According to r2SCAN meta-GGA, Pb5Se6Sn (space group P-3m1, #164) (+2% [0001] uniaxial strain) has a strain energy per atom of 1.795 meV per atom and a uniaxial stress (tension positive) of 1.021 GPa.
At the HSE06 hybrid DFT level, F5GaZn (space group Immm, #71) (+3% axial strain along [100] at fixed cross-section) shows a calculated energy gap of 6.30 eV.
At the GLLB-SC level, CCsFO3Sr (space group P-6m2, #187) (under biaxial strain of -1% in the (11-20) plane) shows a CBM effective mass of 0.55 m₀.
According to EV93, AlCl4Ga3S4 (space group Cm, #8) has a mean electronic dielectric constant ε_∞ of 3.657 and a static refractive index n(0) averaged over directions of 1.912.
At the rVV10 level, C18H4F4N4S4 (space group P-1) (at 3 GPa) shows a calculated direct band gap of 1.286 eV.
At the DFT (PBEsol) level, HfO8SiZr2 (space group Immm, #71) shows a calculated energy gap of 2.50 eV.
At the DFT (PBEsol) level, stannite Cu2MnSnS4 (space group I-42m) (+1% uniaxial strain along [001]) shows a net spin moment of 0.60 μB per atom. When unstrained Cu2MnSnS4 (I-42m) is measured, the saturation moment per atom is 0.5875 μB (in a saturating field, 1.4 K, vibrating-sample magnetometry).
According to HSE12, Al4Co3Cu (space group P3m1, #156) has a mean density of states in a window of roughly ±0.2 eV centred on E_F of 0.215 states/eV per atom, a spin polarization near the Fermi level of 26.93 % and a maximum site-projected spin moment of 2.159 μB.
At the DFT-LDA level, C3NbTa5 (space group P31m, #157) shows a mean density of states in a window of roughly ±0.2 eV centred on E_F of 0.270 states/eV per atom.
According to PET-OMat-S (machine-learned potential), Ag3Co2Ru (space group P3m1, #156) has an isotropic shear modulus μ (Hill approximation) of 45.47 GPa, a Hill-averaged Young's modulus of 122.8 GPa, a single-crystal elastic constant C11 of 246.9 GPa, a single-crystal elastic constant C12 of 115.9 GPa, a single-crystal elastic constant C13 of 78.64 GPa and a single-crystal elastic constant C33 of 200.9 GPa.
According to rSCAN, MgTiO3 (space group R32) (R32 order with 75% unlike pairs) has a calculated energy gap of 3.19 eV. As measured, MgTiO3 (geikielite, R-3) has a band gap of 3.7 eV.
At the r2SCAN meta-GGA level, LuO6SbZr (space group P312, #149) shows a ΔH_f of -2.95 eV per atom.
At the r2SCAN meta-GGA level, MoO3-II (space group P21/m) (+1.5% uniaxial strain along [100]) shows a calculated direct band gap of 3.314 eV. When MoO3 (orthorhombic alpha-MoO3, Pnma) is measured, the smallest direct gap is 3.2 eV (nanostructure, diffuse reflectance spectroscopy).
According to SCAN+rVV10, Cs2F5NbORb (space group I4mm, #107) (remark: doubtful: it includes the strain energy of another functional's geometry) has a ΔH_f of -3.07 eV per atom.
At the vdW-DF-cx level, La4Ir3Zn (space group Pmm2) (+4.5% uniaxial strain along [100]) shows a mean density of states in a window of roughly ±0.2 eV centred on E_F of 0.676 states/eV per atom.
According to WC, HfO8Ti3 (space group P422, #89) has a calculated direct band gap of 2.234 eV.
According to HSE12, Co8TiW3 (space group P-4m2, #115) has a net spin moment of 1.63 μB per atom.
According to r2SCAN meta-GGA, manganese hexafluorotitanate (MnTiF6) (space group P-1, #2) (-3% biaxial (010) strain at constant perpendicular cell length) (remark: doubtful) has a reciprocal of the direction-averaged inverse hole effective mass of 2.088 m₀.
According to PET-OMat-S (machine-learned potential), Ga2Ir2La (space group P4/nmm, #129) has a lowest optical phonon frequency at Γ (imaginary shown as negative) of 36.00 cm-1.
According to BEEF-vdW, S8Ti5Zr (space group Cmmm, #65) (+3% axial strain along [001] at fixed cross-section) has a calculated energy gap of 0.00 eV.
According to r2SCAN meta-GGA, Au3InSnBi (space group R3) has a V/N of 23.4 Å³/atom.
According to r2SCAN meta-GGA, GaN6Sc4Y (space group P2/m, #10) has a calculated energy gap of 0.71 eV.
According to DFT (PBEsol), Si5C2Ge3 (space group R3m) (+4.5% shear strain between [11-20] and [1-100]) has a mean density of states in a window of roughly ±0.2 eV centred on E_F of 0.167 states/eV per atom, a strain energy per atom of 4.651 meV per atom and a shear stress component of 2.088 GPa.
At the DFT-LDA level, joséite-B (Bi4STe2) shows an isotropic shear modulus μ (Hill approximation) of 25.44 GPa, a Hill-averaged Young's modulus of 64.59 GPa, a single-crystal elastic constant C11 of 90.48 GPa, a single-crystal elastic constant C12 of 28.06 GPa, a single-crystal elastic constant C13 of 34.39 GPa and a single-crystal elastic constant C33 of 54.87 GPa.